Simulation summary

Crystal, Symmetry, Functional, Result, experiment
chalcopyrite BeSiN2, I-42d, LDA, volume 8.2 Å3/atom, BeSiN2 (Pna21): volume 8.36 Å³/atom (diffraction)
CoGe2Al6, "P-62m, #189", PBEsol, volume 15.7 Å3/atom, -
Al3P2As, P63mc, HSE06, calculated energy gap 2.39 eV, -
ordered Hf3Mo0.5W0.5Co2, "I4/mmm, #139", HSE06, calculated energy gap 0.00 eV, -